DFT results

| formula | symmetry | case | functional | remark | result | observed |
|---|---|---|---|---|---|---|
| Cu2AlBSe4 | I-4 | - | DFT-PBEsol | - | volume 19 A^3/atom | - |
| C₂₀H₂₈S₄ | P1̄ | - | SCC-DFTB+LJ (tight binding) | - | electron effective mass m* 2.53 mₑ | - |
| GaNi₅As | P4/mmm | - | DFT-PBEsol | - | min. optical phonon freq. at Γ (imag. as negative) 143.7 cm-1 | - |
| CoPb₂O₂Cl₂ | I4/mmm | - | DFT-HSE06 | doubtful: it includes the strain energy of another functional's geometry | formation energy from the elements -1.2 eV/atom | - |
| RuSi | P6₃/mmc | - | DFT-HSE06 | - | calculated energy gap 0.0 eV | RuSi (P213): band gap = 0.31 eV (activated resistivity) |
| antiperovskite AlLu₃C | - | - | DFT-HSE06 | - | calculated energy gap 0.0 eV | - |
| Cu₄AgNi₃ | P2/m | - | PET-OMat-S (machine-learned potential) | - | K_0 156 GPa | - |
| Al₂RuB₂ | P4/mbm | - | SevenNet-0 (machine-learned potential) | - | stiffness matrix element C44 74.49 GPa; polycrystalline Poisson's ratio ν (Hill average) 0.320; polycrystalline longitudinal elastic wave velocity v_l 7.728 km/s; transverse wave speed c_T in a polycrystalline solid 3.977 km/s; elastic-constant Debye temperature T_D 609.4 K | - |
| titanite-type CaGe2O5 | C2/c | at 16 GPa | DFT-PBEsol | - | volume 10 A^3/atom | CaGe2O5 (P1) at ambient pressure: volume = 11.28 Å³/atom (diffraction) |
| RbGeBi | P6₃mc | - | SevenNet-0 (machine-learned potential) | - | volume 39 A^3/atom | - |
| BiSr₂SbO₆ | R3̄ | at 12 GPa | DFT-PBEsol | - | volume 14 A^3/atom | - |
| BiZr₂N | P6₃/mmc | fixed Zr₂InN cell | DFT-r2SCAN | - | density of electronic states g(E) within roughly 0.2 eV on either side of the Fermi level 0.497 states/eV per atom | - |